formula	symmetry	case	method	remark	largest single-site spin moment (m_max) [Bohr magnetons]	measured
AlBN2	P3m1	neutral N vacancy defect (next to 1 Al and 3 B), -1% biaxial strain in the (0001) plane, 36-atom supercell	r2SCAN meta-GGA	-	0.127	-
ordered In0.5Al0.5P0.5As0.5	R3m	neutral As vacancy defect (next to 3 Al and 1 In), supercell of 32 atoms	r2SCAN+D3(BJ)-ATM	-	0.066	-
GaGdO3	C2/m	(001) face, 17.3 Å slab	r2SCAN+D3(BJ)	-	6.859	-
NiP2O6	C2/c	-	r2SCAN meta-GGA	-	1.756	-
Mn5O8	C2/m	-	DFT (PBE)	-	3.575	ordered moment 2.4 μB (for Mn, 9 K, neutron powder diffraction)
Rb3Cs3Cl3IBr2	Cmm2	Te dopant on a Br site, 1 of 6 replaced	DFT (PBEsol)	doubtful	0.595	-
CrCuS2	R3m	(11-20) face, 6.9 Å slab	DFT (PBE)	-	3.084	-
Ti2NiMnO6	R3	-	PBEsol+U	not the ground state	4.643	-